formula	space group	system	measured	method	remark	calculated band gap [eV]
MgInGaO4	R3m	-	-	HSE06	-	3.73
Ga2SeTe2	Cc	-1.5% biaxial strain in (010), no Poisson relaxation	unstrained Ga2SeTe2 (defect zincblende with ordered vacancy planes, F-43m): band gap 1.22 eV (optical transmission and reflectance)	GW (G0W0 from r2SCAN)	-	2.10
Nb3CuN	Pm-3m	in the Nb3AuN lattice	-	PBEsol	-	0.00
Rb2PdHg2Cl8	C2/m	+0.75% shear strain between [010] and [001]	-	HSE12	-	3.89
Li3Zn	I4/mmm	on the lattice of Pd3Zn	-	OFR2	-	0.00
Rb2LiIrBr6	P-3m1	-1.2% biaxial strain in the (11-20) plane	-	RS-DDH	-	4.13
SrLa2ZrO6	R-3	-	-	HSE06	-	5.46
ZnIn2GeO6	R-3	-	-	SCAN+rVV10	-	1.90
ordered PbS0.4Se0.6	R-3m	-	-	HSE06	-	0.78
SrAuSn	P4/nmm	-	-	r2SCAN	-	0.00
CaRh2O6	P-31m	-	-	rev-vdW-DF2	-	0.00
Rb2InBiI6	R-3	on the lattice of Cs2InBiI6	-	revM06	-	2.98
Ba2TlSbO6	I4/m	-	-	r2SCAN	-	0.77
MgCuP	F-43m	-	-	r2SCAN	-	1.16
BaSb2Al2O7	R32	-2.4% uniaxial strain along [11-20]	-	TPSSh	-	4.12
InGa2AlSb4	R3m	-	-	HSE06	-	0.42
BaCaF2Br2	P4mm	in the BaSrF2Br2 lattice	-	HSE06	-	5.76
ordered PbGe0.75Sn0.25	R3m	-	-	HSE12	-	0.00
BaMgIn3	I-4m2	+1% biaxial strain in (001), no Poisson relaxation	-	r2SCAN	-	0.00
CuPtAl2	Cmmm	in the IrPtAl2 lattice	-	HSEsol	-	0.00
YCo2Zn	R3m	-	-	HISS	doubtful: it relaxed to a cell whose proportions differ from the given one's by over 8%	0.00
Mg3BN3	P4/mmm	-	-	PBEsol	-	0.18
Cs2CdSe2	Ibam	-	-	r2SCAN	-	2.47
CMo2	P-3m1	under biaxial strain of +1.5% in the (10-10) plane	unstrained CMo2 (phase not stated): band gap 0 eV (a metal, no gap)	AM05	-	0.00
NaLiZnS2	P3m1	-	NaLiZnS2 (alloy, P-3m1): band gap 3.41 eV (UV-Vis transmission)	HSE06	-	3.12
Sc2GaN3	Pmmn	-	-	HSE06	-	1.84
AgLiMgO2	C2/m	-	-	vdW-DF-cx	-	0.54
InGaAl2P3Sb	Cm	-	-	TASK	-	1.57
In3GaAl2Sb6	Pmm2	-	-	HSE06	-	0.87
α-Sn	Fd-3m	+3% biaxial strain in the (001) plane	unstrained Sn (α, Fd-3m): band gap 0.0 eV (300 K)	HSE06	doubtful	0.38
nickel(IV) oxide	P6_3mc	under biaxial strain of -0.75% in the (0001) plane	-	vdW-DF-cx	doubtful: it relaxed to a cell whose proportions differ from the given one's by over 8%	0.71
Cs2KAlCl6	Fm-3m	in the Cs2KScCl6 lattice	-	LDA	-	4.49